Computed values

Task: estimate the PET-OMAD-S (machine-learned potential) result for TiCu2Al in Fm-3m (under an applied pressure of 4 GPa) (remark: without LO-TO splitting).
Answer: highest optical phonon frequency at Γ 297 cm^-1

Q: What does PBEsol give for TaW3 in Pm-3m?
A: The calculated band gap E_g is 0.00 eV.

Q: What does PET-MAD-S 1.6 (machine-learned potential) give for W2RuAl5 in P4/mmm?
A: The polycrystalline shear modulus in the Voigt-Reuss-Hill approximation is 79.57 GPa, the VRH Young's modulus is 205.7 GPa, the C11 is 244.0 GPa, the C12 is 149.6 GPa, the C13 is 102.5 GPa and the C33 is 288.2 GPa.

As measured, unstrained TaC (Fm-3m) has a volume of 11.04 Å³/atom (diffraction).
Task: estimate the PBE result for rock-salt tantalum monocarbide ((001) in-plane biaxial strain of +1%).
Answer: cell volume per atom 11.4 A^3/atom